Calculated properties

Compound	Symmetry	Case	Functional	Remark	Result	measured
ZrMn$_6$Ge$_6$	P6/mmm	parallel spins	r²SCAN	-	net moment 1.0 μB/atom	-
Ta$_2$IrAl$_3$	P6$_3$/mmc	-	PET-MAD-S 1.6 (machine-learned potential)	-	energy of formation -0.6 eV/atom	-
Cd$_5$CuO$_6$	P31m	-	SevenNet-l3i5 (machine-learned potential)	-	volume 16 Å³/atom	-
IrWO$_4$	I4$_1$md	+1.6% axial strain in the [100] direction	r²SCAN	-	density of states within about 0.4 eV of the Fermi level 0.496 states/eV per atom; energy relative to the unstrained cell 2.520 meV/atom; uniaxial stress, positive in tension 4.783 GPa	-
Ru7Cu	Fm-3m	-	r²SCAN	-	volume 13 Å³/atom	-
YAlPAs	Cm	constrained to the SbAlPAs lattice	GGA-PBEsol	-	onset of strong absorption (10 per μm) 1.305 eV; reflectance at 589 nm 43.65 %; refractive index at 589 nm 4.274; extinction coefficient at 589 nm 1.588; refractive index at 193 nm 1.256; extinction coefficient at 193 nm 2.298	-
C$_7$H$_5$IO$_2$	P2$_1$	3 GPa	r2SCAN+D3(BJ)	doubtful	mean electron mass 2.14 m_e	-
RhCo$_3$N	Pm-3m	-	DFT-LDA	-	density of states within about 0.2 eV of the Fermi level 1.332 states/eV per atom; spin polarisation near the Fermi level -47.61 %; largest spin moment on one atom 1.485 μB	-
A7 P	R-3m	-3% biaxial strain in the (0001) plane, other dimensions held	DFT-LDA	-	density of states within about 0.2 eV of the Fermi level 0.219 states/eV per atom; mean Fermi velocity 7.246 10⁵ m/s	-
TaMnIr2	Pmmm	-	GGA-PBEsol	not the ground state	net moment 0.0 μB/atom	-
delta-AuSn	P6$_3$/mmc	-	WC	-	volume 23 Å³/atom	volume = 22.35 Å³/atom (diffraction)
CrPt$_5$P	P4/mmm	ISPIN = 1	r²SCAN	-	density of states within about 0.4 eV of the Fermi level 1.048 states/eV per atom; energy relative to the ferromagnetic start 1715 meV per Cr atom	-